DFT results

formula & symmetry & experiment & functional & remark & result \\
\hline
Ni7Si & P-6m2 & - & DFT-LDA & - & single-crystal elastic constant C13 167.6 GPa; single-crystal elastic constant C33 436.9 GPa; single-crystal elastic constant C44 67.04 GPa; maximum spin magnetic moment on a single atom 0.407 μB; magnetocrystalline anisotropy per atom (positive favours an easy axis over an easy plane) -0.006 meV per atom; magneto-crystalline anisotropy energy (MAE) per volume (positive values favour an easy axis) -0.101 MJ/m³ \\
UPdAs$_{2}$ & P4/nmm & ordered moment 1.69 μB (for U, 8.7 K, neutron diffraction) & GGA-PBEsol & - & single-crystal elastic constant C13 84.65 GPa; single-crystal elastic constant C33 192.1 GPa; single-crystal elastic constant C44 66.08 GPa; maximum spin magnetic moment on a single atom 1.214 μB; ν (Hill average) 0.293; isotropic aggregate V$_{P}$ 4.377 km s⁻¹ \\
CdMnSi & P4/nmm & - & GGA-PBEsol & not the ground state & single-crystal elastic constant C13 72.10 GPa; single-crystal elastic constant C33 214.6 GPa; single-crystal elastic constant C44 31.31 GPa; maximum spin magnetic moment on a single atom 1.754 μB; ν (Hill average) 0.327; isotropic aggregate V$_{P}$ 5.047 km s⁻¹ \\
LaTaP$_{2}$ & R-3m & - & r²SCAN & - & single-crystal elastic constant C13 92.68 GPa; single-crystal elastic constant C33 202.5 GPa; single-crystal elastic constant C44 102.6 GPa; ν (Hill average) 0.263; isotropic aggregate V$_{P}$ 5.295 km s⁻¹; transverse wave speed c$_{T}$ in a polycrystalline solid 3.004 km s⁻¹ \\
Mn$_{2}$Ir$_{4}$GaAl & P4/mmm & - & DFT-LDA & - & single-crystal elastic constant C13 234.1 GPa; single-crystal elastic constant C33 349.5 GPa; single-crystal elastic constant C44 158.1 GPa; maximum spin magnetic moment on a single atom 3.355 μB; orbital moment of the most magnetic element 0.108 μB; ν (Hill average) 0.329 \\
SnPd$_{2}$Cu & P4/mmm & - & r²SCAN & - & single-crystal elastic constant C13 138.6 GPa; single-crystal elastic constant C33 203.7 GPa; single-crystal elastic constant C44 62.24 GPa; ν (Hill average) 0.357; isotropic aggregate V$_{P}$ 4.559 km s⁻¹; transverse wave speed c$_{T}$ in a polycrystalline solid 2.148 km s⁻¹ \\
Ca$_{6}$SnSiO$_{2}$ & P4/mmm & - & SOGGA11 & - & single-crystal elastic constant C13 21.06 GPa; single-crystal elastic constant C33 96.78 GPa; single-crystal elastic constant C44 46.40 GPa; ν (Hill average) 0.158; isotropic aggregate V$_{P}$ 5.828 km s⁻¹; transverse wave speed c$_{T}$ in a polycrystalline solid 3.714 km s⁻¹ \\
ordered ZnSe$_{0.2}$Te$_{0.8}$ & I-4m2 & - & r²SCAN & - & single-crystal elastic constant C13 41.14 GPa; single-crystal elastic constant C33 73.64 GPa; single-crystal elastic constant C44 34.63 GPa; ν (Hill average) 0.287; isotropic aggregate V$_{P}$ 3.952 km s⁻¹; transverse wave speed c$_{T}$ in a polycrystalline solid 2.159 km s⁻¹ \\
Hf2MnIn & P4/mmm & - & r²SCAN & - & single-crystal elastic constant C13 113.3 GPa; single-crystal elastic constant C33 143.4 GPa; single-crystal elastic constant C44 71.77 GPa; ν (Hill average) 0.306; isotropic aggregate V$_{P}$ 4.235 km s⁻¹; transverse wave speed c$_{T}$ in a polycrystalline solid 2.237 km s⁻¹ \\
Al4AsSb3 & I-42m & - & r²SCAN & - & single-crystal elastic constant C13 43.98 GPa; single-crystal elastic constant C33 92.49 GPa; single-crystal elastic constant C44 44.68 GPa; ν (Hill average) 0.256; theoretical Vickers hardness (H$_{v}$, empirical model) 5.293 GPa; isotropic aggregate V$_{P}$ 5.106 km s⁻¹ \\
TaNi$_{4}$ & R-3m & - & GGA-PBEsol & - & single-crystal elastic constant C13 125.8 GPa; single-crystal elastic constant C33 387.2 GPa; single-crystal elastic constant C44 73.61 GPa; maximum spin magnetic moment on a single atom 0.603 μB; ν (Hill average) 0.349; isotropic aggregate V$_{P}$ 5.063 km s⁻¹ \\
RbBeSb & P6$_{3}$/mmc & - & GGA-PBEsol & - & single-crystal elastic constant C13 7.60 GPa; single-crystal elastic constant C33 50.17 GPa; single-crystal elastic constant C44 14.60 GPa; ν (Hill average) 0.209; isotropic aggregate V$_{P}$ 3.929 km s⁻¹; transverse wave speed c$_{T}$ in a polycrystalline solid 2.384 km s⁻¹ \\
Ba$_{2}$NiO$_{3}$F & P4/nmm & - & GGA-PBEsol & - & single-crystal elastic constant C13 61.62 GPa; single-crystal elastic constant C33 137.2 GPa; single-crystal elastic constant C44 33.42 GPa; maximum spin magnetic moment on a single atom 0.622 μB; ν (Hill average) 0.307; isotropic aggregate V$_{P}$ 4.920 km s⁻¹ \\
Ba$_{3}$AsClBr$_{2}$ & P4/mmm & - & GGA-PBEsol & - & single-crystal elastic constant C13 7.63 GPa; single-crystal elastic constant C33 70.61 GPa; single-crystal elastic constant C44 9.58 GPa; ν (Hill average) 0.268; isotropic aggregate V$_{P}$ 3.484 km s⁻¹; transverse wave speed c$_{T}$ in a polycrystalline solid 1.963 km s⁻¹ \\
TaIrNi$_{2}$ & P4/mmm & - & GGA-PBEsol & - & single-crystal elastic constant C13 197.4 GPa; single-crystal elastic constant C33 384.8 GPa; single-crystal elastic constant C44 165.7 GPa; ν (Hill average) 0.293; isotropic aggregate V$_{P}$ 5.371 km s⁻¹; transverse wave speed c$_{T}$ in a polycrystalline solid 2.908 km s⁻¹ \\
MgCdSTe & R3m & - & r²SCAN & - & single-crystal elastic constant C13 31.60 GPa; single-crystal elastic constant C33 81.22 GPa; single-crystal elastic constant C44 13.15 GPa; ν (Hill average) 0.348; isotropic aggregate V$_{P}$ 4.004 km s⁻¹; transverse wave speed c$_{T}$ in a polycrystalline solid 1.935 km s⁻¹ \\